* K2NiSe2 in Immm: DD-r2SCANH with spin-orbit coupling calculated band gap 2.38 eV
* BaHI in P4/nmm: PBE net magnetic moment μ 0.00 μB per atom
* BaAg₂SnSe₄ in I222, orthorhombic: HSEsol volume 27.5 Å^3/atom [lab value: volume = 27.81 Å³/atom (298 K, diffraction)]
* Ag₂SnSbSe₄ in R3̄m, rhombohedral: r2SCAN G 24 GPa, tensile modulus 63 GPa
* ZnMnSbF7 in P1: r2SCAN+rVV10 calculated band gap 2.43 eV
* LiMnPd₂O₆ in C2/m, monoclinic: r2SCAN+U calculated density 5.33 g/cm³, formation energy with respect to competing phases 76 meV per atom
* LaHgCd in P6/mmm, hexagonal: r2SCAN volume 26.8 Å^3/atom
* LiYSe₂ in R3̄m, rhombohedral: r2SCANh calculated band gap 2.53 eV
* Li3AsF6 in P1: r2SCAN calculated density 3.15 g/cm³, formation energy with respect to competing phases 36 meV per atom, energy of cohesion 4.06 eV/atom
* PrSeI in Pnma: PBE (remark: 4f moments left out) net magnetic moment μ 0.00 μB per atom
* FeSO₅ in P1̄, triclinic: r2SCAN+U largest atom-resolved magnetic moment 3.73 Bohr magnetons, magnetisation μ_0M 0.00 T, energy change from FM to the most stable non-FM ordering -61.7 meV per magnetic atom
* ferrous niobate in P1, triclinic: r2SCAN+U calculated density 5.01 g/cm³
* strontium bromoiodide in P2₁/c, monoclinic: r2SCAN+rVV10 volume 36.1 Å^3/atom
* VCrGaC in P6₃mc, hexagonal: r2SCAN ΔH_f -0.33 eV/atom
* MgZnB2O5 in P-1: HSE06 calculated E_g^dir 6.47 eV
* ScNiBe₂ in C2/m, monoclinic: PBE volume 12.0 Å^3/atom